Li3CeSb2 [P-3m1] was studied in GGA-PBEsol, where its volume per atom equals 21.5 Å3/atom.

Within GGA-PBEsol, Mn7CrCo [Fmm2] is found to have a ρ_calc of 8.788 g/cc, a mean NN distance of 2.405 Å, an a-axis lattice constant of 3.467 Å, a length of lattice vector b of 10.34 Å, a cell parameter along the c axis of 10.45 Å and an average distance from Mn to its 12 nearest neighbors of 2.449 Å.

A substitutional Si impurity at the Al site (next to 6 Al, 2 Cu and 4 W) in W2RuCuAl4 [Pmm2] (1 in 16) was studied in HSE06 (remark: doubtful: the cells may differ in a second way, such as a distortion that only some of them made, so their differences needn't come from the stated change), where its density of states within about 0.4 eV of the Fermi energy equals 0.316 states/eV per atom.

Within SevenNet-l3i5 (machine-learned potential), Ti3VN4 [Pm-3m] is found to have a volume per atom of 9.5 Å3/atom.

Within MS-B86bl, a (001)-oriented film of AgSnMnTe3 (about 9 Å thick (on the ordered crystal's own axes)) is found to have a magnetic moment per atom of 0.67 Bohr magnetons per atom.

Within HSE06, a substitutional Te impurity at the As site in In5GaAsSb5 [P3m1] (1 in 4) (remark: doubtful: it includes the strain energy of another functional's geometry) is found to have a ΔE_sub of 0.15 eV.

CoNiCu3 [I4mm] was studied in HSE06, where its calculated band gap E_g equals 0.00 eV.

Within GAM, a neutral Bi vacancy defect in TiBiSe2 [P-6m2] (36-atom cell, from the pure elements) (remark: doubtful: it includes the strain energy of another functional's geometry) is found to have a formation enthalpy of -0.06 eV.

Within GGA-PBEsol, a neutral Li vacancy defect in LiAgCl2 [I-42d] (32-atom cell, from the pure elements) is found to have a formation enthalpy of 3.89 eV.

Within GGA-PBEsol, a (100) film of CaPdBi (about 11 Å thick (on the ordered crystal's own axes), with Sb for the outermost Bi) is found to have a work function Φ of 3.99 eV.

Within GGA-PBEsol, the Cu2GeS3 (010) surface [Imm2] (5.5 Å film) (remark: doubtful: the gap is so narrow that the bands may be crossed or inverted) is found to have a calculated lowest direct bandgap of 0.131 eV. In the lab, bulk Cu2GeS3 (Cc) shows a band gap of 1.65 eV (powder, 295 K, quantum-efficiency edge).

HgZn2Te3 [Imm2] was studied in LDA (remark: without LO-TO splitting), where its highest Γ-point phonon frequency equals 194 cm-1.